Simulation summary

* tetragonal ZnV2O4, Ru substitutional on vanadium, 1 in 8: HSE (remark: doubtful: it includes the strain energy of another functional's geometry) ΔE_sub 4.60 eV
* indium gallium arsenide In3GaAs4 (space group No. 38): HSE12s+SOC theoretical VBM–CBM gap 0.50 eV [experiment: In3GaAs4 (alloy, F-43m): band gap = 0.57 eV (13 K, photoluminescence)]